## rhombohedral GaInAsSb (R3m), under 1 GPa
GGA-PBE results
volume: 29 Å³/atom

## RuB2 (Pmmn), +1.6% biaxial strain in the (001) plane
MACE-MPA-0 (machine-learned potential) results
volume: 9 Å³/atom
observed: unstrained RuB2 (Pmmn): volume = 8.97 Å³/atom (diffraction)

## HfZrGeSiO8 (I-4)
GGA-PBE results
volume: 10 Å³/atom

## rhombohedral strontium cyanamide (R-3m)
AM05 results
volume: 10 Å³/atom

## monoclinic BaSbCl (Cc), +0.5% uniaxial strain parallel to [010]
GGA-PBEsol results
volume: 36 Å³/atom

## orthorhombic TiCrN (Cmmm)
GGA-PBE results
volume: 11 Å³/atom

## TiSnS3Se (P3m1)
r²SCAN+D3(BJ) results
volume: 22 Å³/atom

## BaSrZr2O6 (P4/mmm)
rigid-ion Morse (force field) results
volume: 15 Å³/atom

## InGa3N4 (P3m1)
GGA-PBE results
volume: 13 Å³/atom

## tetragonal W7Mo (P-4m2), -2% uniaxial strain parallel to [110]
r²SCAN results
volume: 16 Å³/atom

## CoNiAl2 (P4/mmm)
SevenNet-0 (machine-learned potential) results
volume: 12 Å³/atom

## trigonal Si4C3Ge (P3m1), under 3 GPa
rev-vdW-DF2 results
volume: 13 Å³/atom